Simulation summary

Crystal  Symmetry  System  Functional  Remark  Result  experiment
RbBiO2  No. 15  -  AM05  -  average volume per atom 21.8 Å3/atom  -
CsAgO  No. 139  -  PBEsol  -  average volume per atom 26.3 Å3/atom  volume = 26.96 Å³/atom (diffraction)
AgSbCl4  No. 156  -  PBE+D3(BJ)  without LO-TO splitting  highest Γ-point phonon frequency 318 cm^-1  -
Ca2NbSnO6  No. 87  at 5 GPa  r2SCAN  -  unit-cell parameter a 5.538 angstrom; c lattice constant 8.042 angstrom; theoretical density 5.221 g/cm^3; avg. NN distance rNN 2.097 angstrom; shortest Nb–X distance (X in the first shell) 1.970 angstrom; maximum first-shell Nb–neighbour separation r_max 2.039 angstrom  -